Simulation summary

With HSE06 hybrid DFT, we obtain for Al(SO4)F (P212121) a volume of 11.6 Å³ per atom.
Calculations on AgCu4Lu (F-43m) with r2SCAN meta-GGA yield a volume of 14.4 Å³ per atom.
Calculations on BaF4Ni (Cmc21) with r2SCAN+U yield a volume of 14.6 Å³ per atom. When it is measured, the volume is 14.59 Å³/atom (296 K, diffraction).
Calculations on N3O6PbTl (P1) with r2SCAN meta-GGA yield a volume of 18.4 Å³ per atom.